Calculated properties

Task: estimate the HSE06@PBE result for 2H-AgAlO2 (at p = 8 GPa).
Answer: calculated bandgap energy 3.00 eV
In experiments on AgAlO2 (Pna21) at ambient pressure, the band gap is 2.95 eV (powder).

Task: estimate the HSE06@PBE result for B1 LiF (under uniaxial strain of +2% in the [001] direction).
Answer: calculated bandgap energy 11.30 eV
Experiment gives unstrained LiF (Fm-3m) a band gap of 13.6 eV (direct).

Task: estimate the HSE06@PBE result for hexagonal ZnS (under uniaxial strain of +1% in the [0001] direction).
Answer: calculated bandgap energy 3.42 eV
Experimentally, unstrained ZnS (2H, P63mc) has a band gap of 3.91 eV (2 K, gap at Gamma).

Q: What does DFT-LDA give for TaHfC2 (P4/mmm)?
A: The calculated bandgap energy is 0.00 eV.

Q: What does GW (G0W0@PBE) give for MgO (#225) (+1.5% [110]/[001] shear strain)?
A: The calculated bandgap energy is 7.11 eV.
Experimentally, unstrained MgO (rocksalt, Fm-3m) has a band gap of 7.67 eV (direct).

Task: estimate the PW91 result for TiGeSi (#43).
Answer: calculated bandgap energy 0.00 eV

Q: What does DFT (PBEsol) give for Li (Fm-3m) (+2.4% biaxial strain in the (110) plane)?
A: The calculated bandgap energy is 0.00 eV.
When unstrained Li (bcc, Im-3m) is measured, the band gap is 0 eV (a metal, no gap).

Task: estimate the HSE06 hybrid DFT result for K3OI (#221) (at p = 2 GPa).
Answer: calculated bandgap energy 2.56 eV

Task: estimate the HSE06 hybrid DFT result for AlGaN2 (#166) (in the unit cell of ScGaN2).
Answer: calculated bandgap energy 2.32 eV

Task: estimate the r2SCAN meta-GGA result for ZnHgSe2 (P3m1).
Answer: calculated bandgap energy 0.24 eV

Task: estimate the PBE0 result for Li2CuSb (#216).
Answer: calculated bandgap energy 1.45 eV

Task: estimate the r2SCAN meta-GGA result for NbWSi4 (#65).
Answer: calculated bandgap energy 0.00 eV